Relaxed structures from a DFT study of Sb on Al's site in AlF3 (R-3c)

They can include metastable forms and reference structures, such as a clean host or a free molecule. Learned potentials proposed many of the starting structures, and made any amorphous part.

A periodic cell (Al15F48Sb, charge -3, atomic moments summing to 0.6 μB), relaxed in r2SCAN with forces of up to 0.10 eV/Å left:
64
Lattice="-4.884 -8.4593 0 -9.768 0 0 -4.884 -2.8198 -8.323" pbc="T T T"
Al -17.09 -7.125 -8.3
Al -12.12 -7.057 -8.296
F -14.29 -9.835 -7.281
F -11.184 -8.165 -7.258
F -13.587 -7.377 -7.271
F -8.772 -7.449 -7.291
F -13.412 -4.12 -7.281
F -8.815 -3.926 -7.258
F -11.107 -3.157 -7.299
F -16.063 -8.139 -7.226
F -7.039 -5.761 -7.207
F -11.583 -5.718 -7.212
F -9.17 -9.914 -7.12
F -11.962 -10.782 -6.892
Al -7.218 -3.999 -6.369
Al -9.714 -8.578 -6.253
Al -14.604 -8.453 -6.241
Al -12.093 -4.227 -6.245
F -5.771 -4.505 -5.339
F -15.603 -9.487 -5.166
F -13.178 -8.854 -5.234
F -10.13 -7.069 -5.217
F -14.987 -7.027 -5.234
F -8.294 -5.265 -5.219
F -10.698 -4.538 -5.177
F -12.522 -2.801 -5.203
F -10.7 -9.556 -5.098
F -8.271 -8.743 -5.108
F -13.094 -5.305 -5.146
F -7.736 -3.008 -4.842
Al -14.614 -5.591 -4.226
Al -9.688 -5.637 -4.186
Al -17.032 -9.848 -4.12
Al -7.289 -1.441 -4.146
F -11.727 -8.4 -3.261
F -6.377 -5.858 -3.342
F -8.707 -6.699 -3.154
F -4.485 -4.186 -3.199
F -11.115 -2.512 -3.186
F -3.842 -1.793 -3.166
F -6.848 -8.386 -3.138
F -13.625 -6.651 -3.143
F -11.151 -5.991 -3.136
F -9.319 -4.238 -3.068
F -8.717 -1.704 -3.103
F -6.273 -2.408 -3.003
Al -12.194 -7.11 -2.081
Al -7.244 -6.919 -2.109
Al -4.822 -2.823 -2.07
Al -9.708 -2.8 -2.007
F -12.995 -8.276 -1.154
F -5.8 -6.918 -1.231
F -10.683 -7.399 -1.1
F -7.792 -5.495 -1.115
F -3.501 -3.451 -1.106
F -2.413 -1.433 -1.119
F -8.34 -7.837 -1.024
F -12.565 -5.748 -0.989
F -10.763 -4.031 -1.035
F -5.84 -3.9 -1.042
F -8.187 -3.15 -1.028
F -5.165 -1.403 -1.046
Sb -10.358 -0.987 -0.275
Al -9.677 -8.43 -0.021

A periodic cell (Al15F48Sb, charge -1, atomic moments summing to 0.6 μB), relaxed in r2SCAN with forces of up to 0.21 eV/Å left:
64
Lattice="-4.884 -8.4593 0 -9.768 0 0 -4.884 -2.8198 -8.323" pbc="T T T"
Al -12.263 -7.038 -8.322
Al -9.773 -2.839 -8.319
Sb -9.545 -10.71 -7.901
F -17.55 -9.954 -7.337
F -14.28 -9.896 -7.26
F -11.269 -8.122 -7.27
F -16.049 -8.035 -7.284
F -13.66 -7.4 -7.262
F -8.798 -7.438 -7.294
F -6.977 -5.654 -7.279
F -11.155 -3.316 -7.282
F -11.764 -5.714 -7.212
F -8.847 -3.962 -7.249
F -6.605 -3.063 -7.162
F -13.648 -4.079 -7.075
Al -14.682 -8.469 -6.243
Al -9.834 -8.428 -6.187
Al -12.171 -4.29 -6.175
Al -7.392 -4.258 -6.213
F -10.829 -9.572 -5.185
F -15.72 -9.502 -5.208
F -13.259 -8.847 -5.215
F -15.067 -7.059 -5.196
F -10.239 -7.015 -5.182
F -8.34 -5.364 -5.168
F -5.881 -4.577 -5.246
F -10.729 -4.546 -5.161
F -8.427 -8.789 -5.118
F -13.149 -5.358 -5.078
F -12.636 -2.866 -5.147
F -7.84 -2.903 -5.068
Al -4.907 -5.651 -4.162
Al -9.767 -5.615 -4.115
Al -7.378 -1.431 -4.137
Al -2.466 -1.417 -4.149
F -11.724 -8.404 -3.266
F -6.446 -5.93 -3.262
F -11.214 -2.522 -3.185
F -6.948 -8.452 -3.115
F -13.675 -6.713 -3.111
F -8.829 -6.742 -3.099
F -11.217 -5.93 -3.122
F -9.336 -4.216 -3.078
F -4.527 -4.245 -3.108
F -6.349 -2.471 -3.087
F -3.894 -1.786 -3.113
F -8.789 -1.723 -3.095
Al -12.172 -7.063 -2.131
Al -7.363 -7.007 -2.104
Al -4.914 -2.833 -2.071
Al -9.829 -2.768 -2.031
F -13.024 -8.275 -1.256
F -5.877 -7.021 -1.218
F -10.713 -7.378 -1.081
F -12.655 -5.649 -1.089
F -7.859 -5.578 -1.08
F -10.816 -3.953 -1.07
F -10.397 -1.481 -1.08
F -5.295 -1.401 -1.072
F -8.308 -8.099 -1.003
F -5.934 -3.885 -1.024
F -3.496 -3.196 -1.037
F -8.372 -3.116 -0.995
Al -2.46 -4.252 -0.01

A periodic cell (Al15F48Sb, charge -1, atomic moments summing to 0.5 μB), relaxed in r2SCAN with forces of up to 0.27 eV/Å left:
64
Lattice="-4.884 -8.4593 0 -9.768 0 0 -4.884 -2.8198 -8.323" pbc="T T T"
F -8.901 -9.486 -7.284
F -16.091 -8.105 -7.254
F -11.171 -8.148 -7.316
F -13.616 -7.403 -7.259
F -6.885 -5.623 -7.304
F -13.518 -4.431 -7.285
F -11.222 -3.164 -7.301
F -6.872 -3.008 -7.305
F -14.236 -9.898 -7.249
F -8.758 -7.165 -7.221
F -11.599 -5.75 -7.222
F -8.953 -4.021 -7.229
Al -14.649 -8.465 -6.248
Al -9.724 -8.382 -6.237
Al -12.151 -4.301 -6.233
Al -7.417 -4.25 -6.238
F -10.77 -9.552 -5.272
F -5.872 -4.56 -5.28
F -12.652 -2.812 -5.278
F -15.686 -9.497 -5.208
F -13.236 -8.841 -5.204
F -15.028 -7.048 -5.209
F -10.257 -7.03 -5.192
F -8.322 -5.381 -5.195
F -10.719 -4.525 -5.191
F -8.355 -8.7 -5.063
F -13.118 -5.33 -5.066
F -7.817 -2.893 -5.073
Al -14.648 -5.643 -4.167
Al -9.765 -5.644 -4.171
Al -12.208 -1.413 -4.167
Al -7.324 -1.415 -4.166
F -11.716 -8.396 -3.256
F -6.414 -5.955 -3.27
F -11.177 -2.588 -3.271
F -6.88 -8.473 -3.055
F -8.814 -6.763 -3.146
F -13.655 -6.726 -3.052
F -11.208 -5.907 -3.143
F -9.275 -4.261 -3.146
F -4.502 -4.239 -3.121
F -6.295 -2.446 -3.126
F -3.844 -1.79 -3.123
F -8.764 -1.739 -3.058
Al -12.106 -7.035 -2.096
Al -7.383 -6.979 -2.104
Al -9.811 -2.915 -2.099
Al -4.881 -2.822 -2.083
F -10.566 -7.262 -1.109
F -7.94 -5.532 -1.115
F -10.774 -4.136 -1.117
F -5.919 -3.881 -1.073
F -3.44 -3.187 -1.076
F -5.289 -1.386 -1.084
F -12.637 -8.275 -1.015
F -8.3 -8.12 -1.029
F -6.017 -6.832 -1.048
F -12.647 -5.67 -1.025
F -8.367 -3.136 -1.015
F -10.65 -1.827 -1.042
Sb -14.65 -8.467 -0.051
Al -12.207 -4.236 -0.004
Al -7.326 -4.233 -0.005
Al -4.878 -0.002 -0.005
